DFT results

With GGA-PBEsol, we obtain for NbSi2C3 (space group No. 186) a volume of 11.5 Å³ per atom.

With HSE, we obtain for ScHfNi (space group No. 129) a volume of 19.8 Å³ per atom.

With HISS, we obtain for In2GaBSb2P2 (space group No. 25) a volume of 23.9 Å³ per atom.

With r2SCAN+D4, we obtain for Cd2C (space group No. 225) a volume of 16.3 Å³ per atom.

With SCAN+rVV10, we obtain for Sn5Ge4C3 (space group No. 156) a volume of 19.8 Å³ per atom.

With HSE, we obtain for ordered Ir3Si0.5Ge0.5 (space group No. 121) (ε_[001] = +0.75%, uniaxial) a volume of 13.8 Å³ per atom.

Experimentally, CaPtO3 (Cmcm) has a volume of 11.40 Å³/atom (diffraction). With PET-OMAD-S (machine-learned potential), we obtain for CaPtO3 (space group Cmcm) a volume of 11.3 Å³ per atom.

With LDA, we obtain for CdHgSeTe (space group Pm) a volume of 30.1 Å³ per atom.

Calculations on AuCuIn2S4 (space group No. 82) with r²SCAN yield a volume of 22.6 Å³ per atom.

Calculations on MgScAg4 (space group No. 216) with r²SCAN yield a volume of 19.2 Å³ per atom.

When unstrained HgO (Imm2) is measured, the volume is 16.13 Å³/atom (diffraction). With r2SCAN+D4, we obtain for cinnabar-type mercury(II) oxide (ε_[0001] = +1.6%, uniaxial) a volume of 16.5 Å³ per atom.

Calculations on Al2Te4Se (space group No. 87) with PET-OMAD-S (machine-learned potential) yield a volume of 29.1 Å³ per atom.